Computed values

When Nb3AsP2 (No. 8) (+4.5% (001) biaxial strain, out-of-plane dimension fixed) is calculated with LAK, the density of states within about 0.4 eV of the Fermi level is 0.256 states/eV per atom.
When TaNbC2 (No. 174) is calculated with r2SCAN+rVV10, the density of states within about 0.4 eV of the Fermi level is 0.530 states/eV per atom.
When V2HfMoO8 (Cmmm) is calculated with PBEsol, the density of states within about 0.4 eV of the Fermi level is 0.498 states/eV per atom, the spin polarisation near the Fermi level is 75.28 % and the largest spin moment on one atom is 1.319 μB.
When W3Mo5N8 (No. 8) (ε_biax = -1% in the (001) plane) is calculated with PBE, the density of states within about 0.4 eV of the Fermi level is 0.399 states/eV per atom.
When η-Ta2N3 (No. 62) is calculated with LAK, the density of states within about 0.4 eV of the Fermi level is 0.253 states/eV per atom.
When TaNbCo4 (P-6m2) (spins ferromagnetic) is calculated with revPBE, the density of states within about 0.4 eV of the Fermi level is 1.403 states/eV per atom, the spin polarisation near the Fermi level is -7.00 % and the largest spin moment on one atom is 0.550 μB.
We ran optB86b-vdW on LuMn4Al8 (No. 139) (at p = 2 GPa) and found that its density of states within about 0.4 eV of the Fermi level is 0.646 states/eV per atom.
We ran rSCAN on Ruddlesden–Popper Sr3V2O7 (No. 139) and found that its density of states within about 0.4 eV of the Fermi level is 0.306 states/eV per atom.
We ran PBE on BaFe2S3 (No. 63) (remark: doubtful) and found that its density of states within about 0.4 eV of the Fermi level is 0.665 states/eV per atom.
When triple perovskite Ba3CoTa2O9 is calculated with WC, the density of states within about 0.4 eV of the Fermi level is 0.236 states/eV per atom, the spin polarisation near the Fermi level is -99.83 % and the largest spin moment on one atom is 2.603 μB.
When NbTi3O8 (No. 10) (ε_biax = -0.5% in the (010) plane) is calculated with PBEsol (remark: doubtful), the density of states within about 0.4 eV of the Fermi level is 0.330 states/eV per atom.
We ran PBE+D3(BJ) on NbZrGe2O8 (No. 25) (remark: doubtful) and found that its density of states within about 0.4 eV of the Fermi level is 0.202 states/eV per atom.
When WMo3N2 (No. 12) (ε_biax = -1% in the (010) plane) is calculated with r²SCAN, the density of states within about 0.4 eV of the Fermi level is 0.541 states/eV per atom, the energy relative to the unstrained cell is 4.727 meV/atom and the mean in-plane stress, positive in tension is -6.021 GPa.
We ran LDA on W4As3Te2Br3 (No. 6) and found that its density of states within about 0.4 eV of the Fermi level is 0.492 states/eV per atom.
We ran PBE on Ni5Te8 (No. 164) and found that its density of states within about 0.4 eV of the Fermi level is 0.593 states/eV per atom.
We ran PBE+D3(BJ) on InSb (No. 205) and found that its density of states within about 0.4 eV of the Fermi level is 0.176 states/eV per atom.
When MoRu11 (No. 155) is calculated with PBE, the density of states within about 0.4 eV of the Fermi level is 0.902 states/eV per atom.
When WMo3SeTe7 (No. 6) (uniaxially strained by +1% along [100], zero transverse strain) is calculated with PBEsol, the density of states within about 0.4 eV of the Fermi level is 0.362 states/eV per atom.
We ran PBE on ZrV5CN5 (No. 156) (ε_biax = +1% in the (0001) plane) and found that its density of states within about 0.4 eV of the Fermi level is 0.484 states/eV per atom.
When AgCuAu2Sn2 (No. 63) (ε_biax = +1.2% in the (001) plane) is calculated with PBEsol, the density of states within about 0.4 eV of the Fermi level is 0.331 states/eV per atom and the mean in-plane stress, positive in tension is 1.905 GPa.
When TaNbO4 (No. 14) (under uniaxial strain of -1.5% in the [100] direction) is calculated with r²SCAN, the density of states within about 0.4 eV of the Fermi level is 0.394 states/eV per atom, the energy relative to the unstrained cell is 1.630 meV/atom and the uniaxial stress, positive in tension is -2.770 GPa.
In the lab, PdFe (P4/mmm) shows an ordered moment of 3.01 μB (for Fe, extrapolated from room temperature to 0 K, by neutron diffraction). When L10 PdFe (P4/mmm) (spins alternating (001) planes) is calculated with PBEsol, the density of states within about 0.4 eV of the Fermi level is 1.025 states/eV per atom, the largest spin moment on one atom is 2.905 μB and the energy relative to the ferromagnetic start is 72.95 meV per Fe atom.
We ran PBEsol on Ni2Ge (Pnma) (-1.5% biaxial strain in the (001) plane) and found that its density of states within about 0.4 eV of the Fermi level is 0.490 states/eV per atom, its energy relative to the unstrained cell is 4.564 meV/atom and its mean in-plane stress, positive in tension is -4.036 GPa.
When VSiC2 (P3m1) (no spin) is calculated with PBEsol, the density of states within about 0.4 eV of the Fermi level is 0.554 states/eV per atom.
We ran PBE+D3(BJ) on Cu6STe5 (No. 25) (ε_biax = +1% in the (001) plane) and found that its density of states within about 0.4 eV of the Fermi level is 0.503 states/eV per atom, its energy relative to the unstrained cell is 0.914 meV/atom and its mean in-plane stress, positive in tension is 0.658 GPa.
We ran PBE on Pt3Bi2Se2 (No. 199) (under uniaxial strain of +1% in the [110] direction) and found that its density of states within about 0.4 eV of the Fermi level is 0.278 states/eV per atom, its energy relative to the unstrained cell is 0.225 meV/atom and its uniaxial stress, positive in tension is 0.317 GPa.
We ran rSCAN on MgTi4O8 (No. 166) and found that its density of states within about 0.4 eV of the Fermi level is 0.330 states/eV per atom.
When W3MoSi8 (No. 12) is calculated with LAK, the density of states within about 0.4 eV of the Fermi level is 0.085 states/eV per atom.
In experiments on unstrained MnPd2 (orthorhombic, Pnma), the ordered moment is 4 μB (powder, for Mn, sample with 32 at% Mn, neutron diffraction). We ran LDA on MnPd2 (No. 62) (ε_biax = +2% in the (001) plane) and found that its density of states within about 0.4 eV of the Fermi level is 0.583 states/eV per atom and its largest spin moment on one atom is 3.655 μB.
When Hf4S5Te3 (No. 6) is calculated with r2SCAN+rVV10, the density of states within about 0.4 eV of the Fermi level is 0.103 states/eV per atom.
We ran LDA on Mn3Co6Ga2Sn (P-3m1) (on the lattice of Mn3Co6Ga2Ge) and found that its density of states within about 0.4 eV of the Fermi level is 0.596 states/eV per atom and its largest spin moment on one atom is 2.633 μB.
When Hf2TiNbN4 (No. 31) is calculated with optB88-vdW, the density of states within about 0.4 eV of the Fermi level is 0.367 states/eV per atom.